Simulation summary

Compound; Symmetry; System; Theory; Remark; Electron affinity [eV]; experiment
γ-indium monoselenide; R3m; sheet, 3 layers; r2SCAN+D3(BJ); -; 4.6; InSe (layered, R3m): electron affinity = 4.45 eV (few layers)
MoS2Se2W; Cm; sheet, 2 layers; r2SCAN+D3(BJ); doubtful; 4.1; -
InO3Sc (0001) surface; R-3; 19.4 Å film; PBE; -; 3.3; -
ordered W0.5Mo0.5S2; Pm; sheet, 1 layer; LDA; -; 4.3; -
ordered HgSe0.5Te0.5 (11-20) surface; P3m1; 9.1 Å film; WC; -; 4.4; -
AlBN2 (11-20) surface; R3m; 4.3 Å film; HSE06@PBE; -; 3.3; -
hexagonal zinc(II) selenide (10-10) surface; -; 10.3 Å film; LDA; -; 4.0; ZnSe (F-43m): electron affinity = 4.09 eV (approximate value)
ferroelectric LN (11-20) surface; R3c; 10.4 Å film; r²SCAN; -; 3.6; LiNbO3 (R3c): electron affinity = 1.5 eV
ordered Mg0.75Zn0.25S (110) surface; P4/mmm; 5.1 Å film; LDA; -; 3.7; -
GeN4Si2 (010) surface; P2_1/m; 7.4 Å film; PBEsol; -; 4.9; -
GeO4Zr (010) surface; Cmmm; 6.7 Å film; r2SCAN+rVV10; -; 5.5; -
ordered Mg0.6Zn0.4O (100) surface; C2/m; 4.3 Å film; LDA; -; 4.4; -